Within r²SCAN, KBi2O2Cl3 (space group Cmcm) (remark: without LO-TO splitting) is found to have a highest-frequency Γ mode without LO–TO splitting of 514 1/cm.
Within r²SCAN+rVV10, elpasolite-type K2NaGaF6 (space group Fm-3m) (remark: without LO-TO splitting) is found to have a highest-frequency Γ mode without LO–TO splitting of 568 1/cm.
α-Li3BN2 was studied in HSE (remark: without LO-TO splitting), where its highest-frequency Γ mode without LO–TO splitting equals 1733 1/cm.
Experimentally, MgSiO3 (R-3) has a highest zone-centre phonon of 802 cm⁻¹ (powder, 293 K, Raman spectroscopy). akimotoite (MgSiO3) (space group R-3) was studied in HSE (remark: without LO-TO splitting), where its highest-frequency Γ mode without LO–TO splitting equals 804 1/cm.
MgHg2Cd2Te5 (space group I-4m2) was studied in r²SCAN (remark: without LO-TO splitting), where its highest-frequency Γ mode without LO–TO splitting equals 264 1/cm.
NaPbP (space group R3m) was studied in r²SCAN (remark: without LO-TO splitting), where its highest-frequency Γ mode without LO–TO splitting equals 279 1/cm.
Mg2P2Se6 (space group R-3) was studied in r²SCAN+rVV10 (remark: without LO-TO splitting), where its highest-frequency Γ mode without LO–TO splitting equals 495 1/cm.
As measured, Bi2MoO6 (gamma, Pca21) has a highest zone-centre phonon of 853 cm⁻¹ (powder, Raman). Bi2MoO6 (space group Aea2) was studied in r²SCAN (remark: without LO-TO splitting), where its highest-frequency Γ mode without LO–TO splitting equals 953 1/cm.
SrCaNF (space group R3m) was studied in r²SCAN (remark: without LO-TO splitting), where its highest-frequency Γ mode without LO–TO splitting equals 459 1/cm.
Within r²SCAN+rVV10, Sn6SiF16 (space group C2/c) (remark: without LO-TO splitting) is found to have a highest-frequency Γ mode without LO–TO splitting of 729 1/cm.
Within r²SCAN, La3CuSnSe7 (space group P63) (remark: without LO-TO splitting) is found to have a highest-frequency Γ mode without LO–TO splitting of 260 1/cm.
CsHfF5 (space group P4/mmm) was studied in r²SCAN (remark: without LO-TO splitting), where its highest-frequency Γ mode without LO–TO splitting equals 604 1/cm.
Within r²SCAN+rVV10, GeOS (space group Cmc21) (remark: without LO-TO splitting) is found to have a highest-frequency Γ mode without LO–TO splitting of 879 1/cm.
Within r²SCAN+rVV10, half-Heusler LiMgBi (remark: without LO-TO splitting) is found to have a highest-frequency Γ mode without LO–TO splitting of 267 1/cm.
As measured, CsF (Fm-3m) has a highest zone-centre phonon of 127 cm⁻¹ (film, far-infrared transmission). Within r²SCAN, CsCl-type CsF (space group Pm-3m) (remark: without LO-TO splitting) is found to have a highest-frequency Γ mode without LO–TO splitting of 90 1/cm.
Within r²SCAN, NaAlSiS4 (space group I-4) (remark: without LO-TO splitting) is found to have a highest-frequency Γ mode without LO–TO splitting of 530 1/cm.
SrRe2O8 (space group P4/nbm) was studied in r²SCAN (remark: without LO-TO splitting), where its highest-frequency Γ mode without LO–TO splitting equals 1030 1/cm.
Within r²SCAN+rVV10, Be(N3)Cl (space group P-6) (remark: without LO-TO splitting) is found to have a highest-frequency Γ mode without LO–TO splitting of 2292 1/cm.
CaHg2B6O12 (space group P-1) was studied in HSE (remark: without LO-TO splitting), where its highest-frequency Γ mode without LO–TO splitting equals 1564 1/cm.
CsTlSe (space group P6_3mc) was studied in r²SCAN (remark: without LO-TO splitting), where its highest-frequency Γ mode without LO–TO splitting equals 141 1/cm.
Experimentally, NaH (Fm-3m) has a highest zone-centre phonon of 500.3 cm⁻¹ (powder, zone-centre TO phonon). Within r²SCAN, NaH (space group F-43m) (remark: without LO-TO splitting) is found to have a highest-frequency Γ mode without LO–TO splitting of 627 1/cm.
Within r²SCAN+rVV10, elpasolite Cs2LiLaCl6 (space group Fm-3m) (remark: without LO-TO splitting) is found to have a highest-frequency Γ mode without LO–TO splitting of 284 1/cm.
Within r²SCAN, PtSnSe (space group P2_13) (remark: without LO-TO splitting) is found to have a highest-frequency Γ mode without LO–TO splitting of 207 1/cm.
Within r²SCAN, Al4As2O9 (space group Pbam) (remark: without LO-TO splitting) is found to have a highest-frequency Γ mode without LO–TO splitting of 1002 1/cm.
NaScMo2O8 (space group P-3m1) was studied in r²SCAN (remark: without LO-TO splitting), where its highest-frequency Γ mode without LO–TO splitting equals 984 1/cm.
Within r²SCAN, Na4OI2 (space group I4/mmm) (remark: without LO-TO splitting) is found to have a highest-frequency Γ mode without LO–TO splitting of 381 1/cm.
Within r²SCAN, Na4Nb3SbO12 (space group R-3) (remark: without LO-TO splitting) is found to have a highest-frequency Γ mode without LO–TO splitting of 910 1/cm.
Within r²SCAN+rVV10, RbAsS2 (space group C2/c) (remark: without LO-TO splitting) is found to have a highest-frequency Γ mode without LO–TO splitting of 381 1/cm.
Within r²SCAN, RbTaF6 (space group R-3) (remark: without LO-TO splitting) is found to have a highest-frequency Γ mode without LO–TO splitting of 687 1/cm.
In the lab, Na3AlF6 (P21/c) shows a highest zone-centre phonon of 608 cm⁻¹ (powder, 295 K, ATR infrared). Na3AlF6 (space group Fm-3m) was studied in r²SCAN+rVV10 (remark: without LO-TO splitting), where its highest-frequency Γ mode without LO–TO splitting equals 646 1/cm.
Within r²SCAN, DySc(BO3)2 (space group C2) (remark: without LO-TO splitting) is found to have a highest-frequency Γ mode without LO–TO splitting of 1322 1/cm.
Within r²SCAN+rVV10, TlPO3 (space group P-42_1c) (remark: without LO-TO splitting) is found to have a highest-frequency Γ mode without LO–TO splitting of 1283 1/cm.